Compound; Symmetry; Case; experiment; Theory; Remark; Result
rhombohedral DyLiS₂; R3̄m; (112̄0) facet, 3.9 Å thick film; -; MACE-MPA-0 (machine-learned potential); -; surface energy 0.68 J/m²
tetragonal PtBi₂ (platinum dibismuthide); I4/mmm; -; PtBi2 (Pa-3): volume 25.08 Å³/atom (diffraction); MACE-MPA-0 (machine-learned potential); -; volume 25.8 Å³ per atom
Sn4S5Se3; P3m1; -; -; PBE+D3(BJ); -; hole mass (harmonic mean over directions) 0.760 m_e
monoclinic In₅AlAs₆; Cm; (010) facet, 6.4 Å thick film; -; PBEsol; -; ionization energy 5.02 eV
orthorhombic MoTiSi₂; Pmn2₁; (100) facet, 7.9 Å thick film; -; PBE; -; work function 4.31 eV
tetragonal ordered Sn₀.₅Si₀.₅O₂; P4̄2₁m; (100) facet, 9.1 Å thick film; -; PBE+D3(BJ); -; ionization energy 7.36 eV
orthorhombic Ag₃PS₄ (silver tetrathiophosphate); Pmn2₁; (100) facet, 3.8 Å thick film; -; PBE0@PBE; -; ionization energy 6.41 eV
ReSTe; P63mc; sheet, 1 layer; -; PBE; doubtful; work function 3.70 eV
Bi3SbSeSTe4; -; neutral Sb-on-Bi antisite (next to 1 Se and 5 Te) in a sheet, 20-atom cell; -; r²SCAN+rVV10; doubtful; electron affinity 4.29 eV
rhombohedral KBr (potassium bromide); R3̄m; bromine-site sulfur, -2.4% biaxial strain in the (111) plane, 1/16 doping; -; PBE; -; "net spin moment of the cell 1 μB; largest spin moment on one atom 0.434 μB"
cubic Laves phase Pt₂Sr; -; neutral strontium vacancy, 24-atom cell, Pt-rich growth conditions; -; SCAN; doubtful: it includes the strain energy of another functional's geometry; formation energy -0.45 eV
Si4Ge3C; P-43m; P substituting for Ge, 1 in 12; -; r²SCAN; -; density of states within about 0.4 eV of the Fermi level 0.115 states/eV per atom